We ran PBEsol on W3MoC4 (Imm2) and found that its lowest optical-branch frequency at the BZ center (negative for an imaginary mode) is 179.9 cm^-1.
When a (110)-oriented surface of NbNiSn (F$\bar{4}$3m) (film thickness 8.4 Å) is calculated with r²SCAN+rVV10 (remark: doubtful), the electronic DOS in a window of about ±0.2 eV centered on the Fermi energy is 0.449 states/eV per atom.
We ran HSE06 on Ca$_8$RhAg$_2$ (C2/m) (remark: doubtful: it includes the strain energy of another functional's geometry) and found that its ΔE$_f$ is -0.18 eV atom⁻¹.
When a 2D sheet of ordered Sb$_2$SSe$_{0.5}$Te$_{1.5}$ (Cm) (1L nanosheet) is calculated with r²SCAN+D3(BJ), the orientationally averaged effective hole mass (harmonic average) is 0.727 m_0.
Measurements on Si3N4 (Fd-3m) find a band gap of 4.85 eV (powder, soft X-ray emission and absorption). We ran MVS on gamma-Si$_3$N$_4$ (Fd$\bar{3}$m) and found that its theoretical maximum gap around the Fermi energy is 4.292 eV and its theoretical energy gap between occupied and unoccupied states is 4.292 eV.
When ScPd$_5$Zn$_4$ (P4/mmm) is calculated with LDA (remark: doubtful: it includes the strain energy of another functional's geometry), the ΔE$_f$ is -0.62 eV atom⁻¹.
When MnPd$_2$O$_6$ (P$\bar{3}$1m) is calculated with r²SCAN+rVV10, the max. atomic spin moment m$_s$ is 2.682 μ_B.
When a (10$\bar{1}$0)-oriented surface of Nb$_2$Ru (P$\bar{3}$m1) (film thickness 7.8 Å) is calculated with PET-OMat-S (machine-learned potential), the surface energy γ is 2.44 J/m^2.
When Ti$_4$Bi$_3$Sb (R3) is calculated with LDA, the electronic DOS in a window of about ±0.4 eV centered on the Fermi energy is 0.737 states/eV per atom.
When Co substituting for Ge in α-GeTe (R3m) (1 in 16) is calculated with MACE-MPA-0 (machine-learned potential), the energy of substitution is 1.28 eV.
We ran HSE06 on Pt$_3$Au (Pmmm) and found that its electronic DOS in a window of about ±0.4 eV centered on the Fermi energy is 0.879 states/eV per atom.
When CdHgZnSe$_3$ (Cm) is calculated with PBEsol (remark: without LO-TO splitting), the ω$_{max}$(Γ) is 212 cm^-1.
We ran HSE06 on Li$_2$CuAs (P$\bar{3}$m1) and found that its electronic DOS in a window of about ±0.4 eV centered on the Fermi energy is 0.034 states/eV per atom.
When a sheet of TlAsS2 (P-1) (2 layers) is calculated with HSE06, the ionisation energy is 5.29 eV.
When $\mathrm{Gd_{i}}^{0}$ in BaGdCl$_5$ (C2/c) (28-atom supercell) is calculated with PBEsol, the theoretical maximum gap around the Fermi energy is 3.146 eV and the theoretical energy gap between occupied and unoccupied states is 0.000 eV.
We ran PBEsol on $\mathrm{In_{Ti}}$ in TiS$_2$ (I4$_1$/amd) (1 out of 8) and found that its energy of substitution is 3.67 eV.